CoFe4IrSi2 (P-4m2)
functional: HSE06 hybrid DFT
density of states within about 0.2 eV of the Fermi level: 0.162 states/eV per atom
spin polarisation near the Fermi level: 79.92 %
largest spin moment on one atom: 3.173 μB

AsGaSe2Te (R3m), P = 8 GPa
functional: r2SCAN+D4
density of states within about 0.2 eV of the Fermi level: 0.235 states/eV per atom

CN2Ti2V (I4mm), P = 8 GPa
functional: DFT (PBEsol)
density of states within about 0.4 eV of the Fermi level: 0.454 states/eV per atom

α-zinc pyrovanadate (C2/c), with the lattice vectors of Ni2V2O7
functional: r2SCAN meta-GGA
mean distance to the nearest neighbour: 1.738 Å
mean distance from the Zn site to its 5 nearest neighbours: 2.007 Å

Ge4LaRh6 (P-6m2)
functional: SevenNet-0 (machine-learned potential)
energy of formation: -0.8 eV/atom

tantalum(V) oxide (C2/m)
functional: GLLB-SC
remark: doubtful: a label or description may not fit the structure that was computed
computed smallest direct gap: 5.717 eV
measured: Ta2O5 (Amm2): band gap = 4.0 eV (powder, diffuse reflectance)

ZrSe2 (P4/nmm), on the lattice of PuSe2
functional: DFT (PBEsol)
density of states within about 0.2 eV of the Fermi level: 0.552 states/eV per atom

BaCu2GeSn (I4mm), +2.4% equibiaxial strain in (001)
functional: DFT (PBEsol)
volume: 22 Å³/atom